First-principles data

formula	space group	system	functional	remark	result	experiment
Cu2GaPd4Y	R-3m	-	DFT-LDA	-	mean density of states in a window of roughly ±0.2 eV centred on E_F 0.444 states/eV per atom	-
LaOsAl4	Pmma	-	rMS-RPBEl	-	mean density of states in a window of roughly ±0.4 eV centred on E_F 0.404 states/eV per atom	-
AuAgF6	P312	-	SevenNet-0 (machine-learned potential)	without LO-TO splitting	top zone-centre optical mode 470 cm-1	-
AlGa2P3	Cm	(010)-plane biaxial strain: +2%, cell clamped out of plane	r2SCAN meta-GGA	-	hole effective mass (harmonic mean over directions) 0.315 m₀; strain energy per atom 10.46 meV/atom; direction-averaged in-plane stress σ_ip (positive for tension) 4.066 GPa	-
NaScAs2O7	C2	+1% biaxial strain in the (001) plane	HSE06 hybrid DFT	-	lattice parameter a 7.047 Å; unit-cell edge length b 8.877 Å; unit cell dimension c 4.804 Å; ρ 3.730 g/cc; mean nearest-neighbour distance 1.773 Å; distance from arsenic to the closest atom in its first coordination shell 1.668 Å	NaScAs2O7 (C2): a = 6.959, b = 8.712, c = 4.817 Å (single crystal, 293 K, single-crystal X-ray diffraction, on the paper's own axes)
BeHg3S2Se2	R3m	-	r2SCAN meta-GGA	-	atomic volume 24.7 Å3/atom	-
As4B2GaIn	P1	biaxial ε_∥ = -0.75%, (001) plane	SevenNet-0+D3(BJ) (machine-learned potential)	-	strain energy per atom 0.519 meV/atom; direction-averaged in-plane stress σ_ip (positive for tension) -0.616 GPa	-
Bi4SSeTe4	P2/m	uniaxially strained by -2.25% along [010]	rev-vdW-DF2	doubtful: the gap is so narrow that the bands may be inverted	average electron effective mass 0.07 m₀	-